First-principles data

According to EAM (force field), tetragonal TiCo₂Ni [P4/mmm, #123] (-1.6% biaxial strain parallel to (100)) has a volume of 12.4 Å³/atom.
At the MACE-MPA-0 (machine-learned potential) level, alpha-cristobalite silica shows a volume of 15.5 Å³/atom. Measurements on it find a volume of 14.27 Å³/atom (296 K, diffraction).
At the DFT (PBEsol) level, rhombohedral ScIn₂AlO₆ [R3, #146] shows a volume of 11.3 Å³/atom.
At the DFT-LDA level, rhombohedral Cd₄SnSeTe₄ [R3m, #160] shows a volume of 26.3 Å³/atom.
According to PET-OMAD-S (machine-learned potential), orthorhombic hafnium silicate [Cmmm, #65] (at 3 gigapascals) has a volume of 10.0 Å³/atom. Measurements on HfSiO4 (I41/amd) at ambient pressure find a volume of 10.73 Å³/atom (diffraction).
At the r2SCAN meta-GGA level, cubic thulium antimonide [Fm-3m, #225] shows a volume of 29.9 Å³/atom. When TmSb (Fm-3m) is measured, the volume is 29.65 Å³/atom (diffraction).
At the CHGNet 0.3.0 (machine-learned potential) level, Pb2GaTaN4 [P4mm] (at 3 GPa) shows a volume of 15.2 Å³/atom.
At the optB88-vdW level, monoclinic tin dioxide [C2/c, #15] shows a volume of 16.7 Å³/atom. Experimentally, SnO2 (P42/mnm) has a volume of 11.97 Å³/atom (diffraction).
According to MACE-MPA-0+D3(BJ) (machine-learned potential), tetragonal In₂O₂BrI [P4mm, #99] has a volume of 20.7 Å³/atom.
According to PET-OMat-S (machine-learned potential), tetragonal ordered Ge₀.₅Si₀.₅O₂ [I-4, #82] has a volume of 16.0 Å³/atom.
At the PET-MAD-S 1.6 (machine-learned potential) level, SiGe [Cm] (-2% biaxial strain in the (010) plane) shows a volume of 20.8 Å³/atom.
According to PET-MAD-S 1.6 (machine-learned potential), rhombohedral ordered Si₀.₅Ge₀.₁₂₅Sn₀.₃₇₅ [R3m, #160] (-1.6% biaxial strain parallel to (0001)) has a volume of 25.0 Å³/atom.
At the DFT-LDA level, orthorhombic HgCdSeTe [Pmm2, #25] (-3% biaxial strain parallel to (010)) shows a volume of 29.8 Å³/atom.
According to MACE-MPA-0 (machine-learned potential), trigonal Ga₅AlP₆ [P3m1, #156] (uniaxial [1-100] strain of -0.5%) has a volume of 20.9 Å³/atom.
According to DFT (PBE), AlTaO4 [C2/m] (+1.5% uniaxial strain along [010]) has a volume of 12.2 Å³/atom. Experiment gives unstrained AlTaO4 (C2/m) a volume of 11.73 Å³/atom (diffraction).
At the DFT (PBEsol) level, orthorhombic W₂IrPt [Pmm2, #25] shows a volume of 14.9 Å³/atom.
At the MACE-MPA-0 (machine-learned potential) level, monoclinic HfNbO₄ [Pc, #7] shows a volume of 11.0 Å³/atom.
According to r2SCAN meta-GGA, monoclinic Ti₄CN₃ [C2/m, #12] (+1.5% biaxial strain parallel to (001)) has a volume of 9.9 Å³/atom.
At the Stillinger-Weber (force field) level, tetragonal Cd₃S₂Te [I-4m2, #119] shows a volume of 27.6 Å³/atom.
According to DFT (PBEsol), cubic Rb₂TaCl₆ [Fm-3m, #225] has a volume of 27.3 Å³/atom.
According to DFT (PBEsol), monoclinic Sr₂ZnTeO₆ [C2/m, #12] has a volume of 12.6 Å³/atom.
According to DFT-LDA, hexagonal YTaP₂Cl₂ [P-6m2, #187] has a volume of 19.0 Å³/atom.
According to DFT (PBEsol), Cu2Sb-type manganese aluminum germanide [P4/nmm, #129] (uniaxial [001] strain of -2%) has a volume of 14.2 Å³/atom. Measurements on unstrained MnAlGe (P4/nmm) find a volume of 15.15 Å³/atom (diffraction).
According to PET-MAD-S 1.6 (machine-learned potential), orthorhombic CuGe₃Te₄ [Cmmm, #65] has a volume of 24.8 Å³/atom.
At the PET-OMat-S (machine-learned potential) level, trigonal NbW₂C₂N [P3m1, #156] (+2% biaxial strain parallel to (0001)) shows a volume of 11.1 Å³/atom.
According to r2SCAN meta-GGA, tetragonal Mg₂Co₃Cu₃C₂ [P-4m2, #115] (remark: doubtful: a missing or small moment may come from starting with too little spin, or none) has a volume of 11.2 Å³/atom.
At the DFT (PBEsol) level, tetragonal PZT 50/50 [P4/mmm, #123] shows a volume of 13.1 Å³/atom.
At the r2SCAN+D3(BJ) level, WMo3Se3Te5 [Pm] (+1.5% biaxial strain in the (001) plane) shows a volume of 24.2 Å³/atom.
According to SevenNet-l3i5 (machine-learned potential), Mo2GeSn [P3m1] has a volume of 20.7 Å³/atom.
According to rev-vdW-DF2, alpha-germanium monosulfide (uniaxial [010] strain of -1%) has a volume of 20.8 Å³/atom. In the lab, unstrained GeS (Pnma) shows a volume of 20.48 Å³/atom (diffraction).
According to r2SCAN meta-GGA, α-W2C [P-3m1] (-0.8% biaxial strain in the (0001) plane) has a volume of 12.4 Å³/atom.
At the SevenNet-0 (machine-learned potential) level, cubic YCu [Pm-3m, #221] shows a volume of 21.0 Å³/atom.